Calculations on MgZnSi<sub>2</sub>O<sub>6</sub> (R3, No. 146) with DFT (PBEsol) yield a static k value of 11.2.
With HSE06 hybrid DFT, we obtain for K2PdCl4 (P4/mmm) (+3.6% biaxial strain in the (100) plane) a theoretical minimum direct energy gap of 2.939 eV. In the lab, unstrained K2PdCl4 (P4/mmm) shows an optical gap of 1.83 eV (single crystal, 8 K, optical absorption).
With WC, we obtain for MgZnO<sub>2</sub> (P3m1, No. 156) (biaxially strained by -3.6% in the (0001) plane) a theoretical minimum direct energy gap of 1.231 eV. Experiment gives MgZnO2 (alloy, P63mc) a band gap of 4.5 eV (film).
Calculations on SnGeSe<sub>2</sub> (R-3m, No. 166) (ε_[1-100] = -0.75%, uniaxial) with PET-OMAD-S (machine-learned potential) yield an average volume per atom of 23.7 Å^3/atom.